DFT results

crystal & space group & case & measured & theory & remark & result \\
\hline
WSe2 & - & sheet & - & PBE+rVV10L & - & CBM depth below vacuum 3.5 eV \\
Ga₂NAs & P-4m2 & - & - & DFT (PBE) & - & V/N 17 Å³ per atom \\
Pb₂Si₃CGe₄ & R3m & - & - & PET-MAD-S 1.6 (machine-learned potential) & - & elastic stiffness coefficient c44 25.60 GPa; polycrystalline Poisson's ratio ν (Hill average) 0.360; isotropic aggregate VP 3.858 km/s; transverse elastic wave velocity in the polycrystal 1.805 km/s; Debye characteristic temperature from elastic data 213.4 K \\
Ba₃ZrSn₂O₉ & P4/mmm & +1.2% biaxial strain in the (001) plane & - & DFT (PBE) & - & εzz (z normal to the (001) plane) -0.673 % \\
cubic perovskite yttrium monoaluminate & Pm-3m & at 15 GPa & YAlO3 (P63/mmc) at ambient pressure: volume = 12.34 Å³/atom (diffraction) & DFT (PBE) & - & V/N 10 Å³ per atom \\
LaYO₃ (lanthanum yttriate) & R3c & - & - & MACE-MPA-0 (machine-learned potential) & - & lowest optical phonon frequency at Γ (imaginary shown as negative) 109.3 cm⁻¹ \\
ordered Hf₀.₈Zr₀.₂N & Immm & +0.5% biaxial strain in the (001) plane & - & r2SCAN meta-GGA & - & V/N 12 Å³ per atom \\
YTiO₃ & Pm-3m & - & YTiO3 (Pnma): highest zone-centre phonon = 650 cm⁻¹ (single crystal, 80 K, polarized Raman scattering) & DFT-LDA & without LO-TO splitting & highest-frequency Γ mode without LO–TO splitting 749 cm⁻¹ \\
NaNbO₂ & P3m1 & - & - & PW91 & - & mean density of states in a window of roughly ±0.2 eV centred on EF 0.515 states/eV per atom \\
ferroelectric orthorhombic hafnium dioxide & - & - & - & BLYP & - & energy relative to the fluorite phase -77.00 meV/atom \\
Fe₃Co₂Pd & P4/mmm & - & - & PET-OMat-S (machine-learned potential) & - & arithmetic mean of the Voigt and Reuss shear moduli 68.66 GPa; aggregate Young's modulus Y (VRH) 182.0 GPa; elastic stiffness coefficient c11 231.9 GPa; elastic stiffness coefficient c12 126.8 GPa; elastic stiffness coefficient c13 152.3 GPa; elastic stiffness coefficient c33 239.0 GPa \\
ScAlGa₂N₄ & Pm & - & - & r2SCAN+D3(BJ) & doubtful & hole effective mass mh* harmonically averaged over directions 0.620 mₑ \\
V₄Zn₅ & I4/mmm & +1.6% biaxial strain in the (001) plane, other dimensions held & - & MACE-MPA-0 (machine-learned potential) & - & elastic strain energy 5.522 meV/atom; mean in-plane stress (negative in compression) 3.810 GPa \\
Na2MgZn & P63/mmc & - & - & DFT-LDA & - & elastic stiffness coefficient c33 28.73 GPa; elastic stiffness coefficient c44 7.93 GPa \\
layered perovskite dipotassium manganese tetrafluoride & - & - & - & r2SCAN+rVV10 & - & electron band mass 0.54 mₑ \\
TiBi₂FeO₆ & C2/m & - & - & SCAN & doubtful & maximum local spin moment 3.886 Bohr magnetons \\